First-principles data

SiO2 [P6422], +4.5% biaxial strain in the (0001) plane, other dimensions held; rigid-ion Morse (force field); lowest optical phonon at the zone centre (negative if imaginary) 128.3 cm⁻¹
Si4C3Ge [P3m1, #156]; r²SCAN; density of states within about 0.2 eV of the Fermi level 0.192 states/eV per atom
CeZr [R-3m, #166], +1.5% biaxial (0001) strain at constant perpendicular cell length; PBEsol; mean distance to the nearest neighbour 3.255 Å; shortest distance from Ce to its first shell of neighbours 3.255 Å; longest distance from Ce to its first shell of neighbours 3.277 Å
Re2S2SeTe [P3m1]; rVV10; theoretical band gap 0.00 eV
PdPt2Co3O6 [C2/m, #12], under biaxial strain of -1.2% in the (001) plane; PBEsol; density of states within about 0.4 eV of the Fermi level 0.271 states/eV per atom; energy relative to the unstrained cell 4.357 meV/atom; mean in-plane stress, positive in tension -5.488 GPa
hexagonal delafossite ScCuO2, under biaxial strain of +2.4% in the (10-10) plane; r²SCAN (remark: without LO-TO splitting); top optical phonon 695 cm⁻¹
alpha-iron; SevenNet-0 (machine-learned potential); bulk modulus 96 GPa [experimental value: bulk modulus 170 GPa (293 K)]
Zr3Ge3N8 [R-3m, #166]; HSE06@PBE; theoretical smallest direct gap 2.703 eV
Co3Ni2Pd [P-3m1]; SevenNet-l3i5 (machine-learned potential); energy of formation 0.01 eV per atom
Zn2In2O5, 2D form, in the Cd2In2O5 lattice; PBE; electron affinity 6.33 eV
Sb2Sc2Se3Te3 [Pm, #6]; PBE+D3(BJ); volume 25.4 Å³ per atom
HfTiO4 [Pmc21], +1.5% biaxial strain in the (100) plane, other dimensions held; r²SCAN; hole mass (harmonic mean over directions) 2.572 m_e; energy relative to the unstrained cell 4.460 meV/atom; mean in-plane stress, positive in tension 2.857 GPa
Mn2Sb2O5 [P-3m1, #164], at p = 1.5 GPa; optB88-vdW (remark: doubtful: the average over energy may be far from the value at the Fermi level itself, and can even change the other way); density of states within about 0.2 eV of the Fermi level 0.109 states/eV per atom; spin polarisation near the Fermi level 70.17 %
Ti4Nb2CN5 [P-3m1, #164], in the Hf4Nb2CN5 lattice; PW91; density of states within about 0.4 eV of the Fermi level 0.427 states/eV per atom
FeSbS [P21/c, #14]; HSE06; theoretical band gap 1.37 eV
LiAgCl2 [R-3m], -1.6% uniaxial strain along [1-100]; SevenNet-l3i5 (machine-learned potential); lowest optical phonon at the zone centre (negative if imaginary) 63.25 cm⁻¹
LaIr3Ge2 [P6/mmm], +3% uniaxial strain along [1-100]; MACE-MPA-0 (machine-learned potential) (remark: without LO-TO splitting); top optical phonon 227 cm⁻¹
BaYMn2O5 [P4/mmm], +1.2% uniaxial strain along [001]; BLYP (remark: not the ground state); net moment 0.88 μB per atom [experimental value: unstrained BaYMn2O5 (P4/nmm): saturation moment per atom 0.1056 μB (powder, magnetization)]
CaMg2Bi2 [P-3m1], -1.5% uniaxial strain along [11-20]; SevenNet-0 (machine-learned potential); energy relative to the unstrained cell 0.535 meV/atom; uniaxial stress, positive in tension -0.369 GPa
SrPtSb [P-6m2, #187], under biaxial strain of +0.75% in the (0001) plane; PBEsol; density of states within about 0.2 eV of the Fermi level 0.472 states/eV per atom; mean Fermi velocity 6.188 10⁵ m/s; energy relative to the unstrained cell 1.565 meV/atom; mean in-plane stress, positive in tension 1.315 GPa
ordered Mg0.4Zn0.6O [Cm, #8]; PBE (remark: doubtful: it includes the strain energy of another functional's geometry); energy of formation -2.04 eV per atom
Fe3AlB [Pm-3m, #221]; LAK; net moment 1.40 μB per atom
LaLuIn2O6 [I-42m]; LDA; theoretical band gap 2.15 eV
beta-sodium disulfide, under biaxial strain of -3% in the (11-20) plane; PBEsol; lattice constant a 4.380 Å; lattice constant c 9.736 Å; density 2.206 g/cm³; mean distance to the nearest neighbour 2.485 Å; shortest distance from S to its first shell of neighbours 2.154 Å; longest distance from S to its first shell of neighbours 2.154 Å [experimental value: unstrained NaS (β, Li2O2 type, P63/mmc): a = 4.494, c = 10.228 Å (X-ray diffraction), density 2.05 g/cm³]